DFT results

RbSbF6 (Fm-3m) was studied in r²SCAN, where its high-frequency dielectric constant ε_∞ (r2SCAN) equals 1.60.
TlAgCu2S2 (C2/m) was studied in r2SCAN+rVV10, where its E_f equals -0.26 eV/atom.
SrTh2GeSe3 (Cc) was studied in r2SCAN+rVV10, where its E_f equals -1.72 eV/atom.
PbCr2O4 (P2/c) was studied in r2SCAN+U, where its magnetic moment per atom equals 0.00 μ_B/atom.
CsCdCl3 (P4/mmm) was studied in r²SCAN, where its high-frequency dielectric constant ε_∞ (r2SCAN) equals 3.16.
BaMnZnAs2 (P4/nmm) (share: 15) was studied in HSE06 with 15% exact exchange, where its HSE06 band gap with 15% exact exchange equals 0.34 eV.
AgHgAsS3 (Cc) was studied in HSE, where its computed E_g (direct) equals 2.24 eV. In experiments on it, the band gap is 1.9 eV (powder).
LiBeB3N4 (Cm) was studied in r2SCANh, where its computed E_g (direct) equals 5.08 eV and its D_calc equals 1.99 g/cm³.
Within HSE, Ca3MoO6 (P21/c) is found to have a computed band-gap energy of 3.80 eV.
Within r2SCAN+U, La2NiTiO6 (R-3) is found to have a magnetic moment per atom of 0.00 μ_B/atom.
SnMoCl6 (P2) was studied in r2SCAN+U+rVV10, where its E_f equals -1.17 eV/atom.
ordered Hf0.5Ti0.5O2 (Cmmm) was studied in HSE, where its computed band-gap energy equals 3.74 eV. In experiments on Hf0.5Ti0.5O2 (orthorhombic, Pbcn), the optical gap is 3.42 eV (film, annealed, indirect allowed transition, XPS Hf:Ti 0.38:0.62, optical absorption).
Mn2Se2S (Fddd) was studied in r²SCAN, where its V/N equals 20.3 Å3/atom.
Within r2SCAN+rVV10, K2TaBr6 (P21/c) is found to have a V/N of 31.1 Å3/atom.
Pd5GeP (P4/mmm) was studied in r²SCAN, where its V/N equals 14.9 Å3/atom.
Within HSE, As2S3 (R3c) is found to have a computed E_g (direct) of 1.83 eV. In experiments on As2S3 (phase not stated), the smallest direct gap is 2.9 eV (single crystal, 10 K, strong direct-transition edge, optical absorption).
Tl4Ti3F13 (I-4m2) was studied in r2SCAN+U (remark: the magnetic order is undecided), where its site magnetic moment (max.) equals 0.72 μB, its volume magnetization μ_0M equals 0.10 T and its energy by which FM order is favored over the best competing order equals 0.0 meV per magnetic atom.
ordered CaGa1.5Al0.5 (P3m1) was studied in r²SCAN, where its bulk elastic modulus equals 55 GPa.
Ba2CdBi2 (Ibam) was studied in r2SCAN+rVV10, where its magnetic moment per atom equals 0.00 μ_B/atom.
Mn2FeO5(OH) (P21) was studied in r2SCAN+U, where its D_calc equals 4.95 g/cm³ and its energy above the convex hull of competing phases equals 50 meV per atom.
Co3N (P6322) was studied in r²SCAN, where its magnetic moment per atom equals 0.00 μ_B/atom.
ZnBeO2 (Pna21) was studied in GGA-PBE, where its E_f equals -2.05 eV/atom.
Within r2SCAN+U, Li5MnO6 (P-3) is found to have a D_calc of 2.94 g/cm³ and an energy above the convex hull of competing phases of 214 meV per atom.
Within r2SCAN+U, murdochite-type Ni6MnO8 (Fm-3m) is found to have a bulk elastic modulus of 185 GPa.
K2AgCuO4 (Cmmm) was studied in r2SCAN+rVV10, where its rigidity modulus equals 29 GPa and its Young's modulus equals 76 GPa.
K4Ta3NbO12 (R-3m) was studied in HSE, where its V/N equals 12.7 Å3/atom.
Mn3S4 (I41/amd) was studied in r²SCAN, where its magnetic moment per atom equals 0.00 μ_B/atom.
KAuBr3 (C2/m) was studied in r²SCAN, where its magnetic moment per atom equals 0.00 μ_B/atom.
Within PBEsol+DMFT at 600 K, paramagnetic, orthorhombic CuGeO3 (Pmma) is found to have a maximum DMFT instantaneous local moment √⟨m_z²⟩ of 0.94 μB and a largest screened local moment along one axis from paramagnetic DMFT of 0.9 μB.
Within r²SCAN, LaRh2Pt3 (P6/mmm) is found to have a D_calc of 14.25 g/cm³, an energy above the convex hull of competing phases of 39 meV per atom, a cohesive energy E_c of 5.95 eV/atom and a DOS(E_F) of 0.93 per eV per atom.
Within r²SCAN, NaPdF5 (C2/c) is found to have an E_f of -1.90 eV/atom.
LaYOs4B4 (F222) was studied in r²SCAN, where its D_calc equals 11.43 g/cm³, its energy above the convex hull of competing phases equals 11 meV per atom, its cohesive energy E_c equals 7.05 eV/atom and its DOS(E_F) equals 0.31 per eV per atom.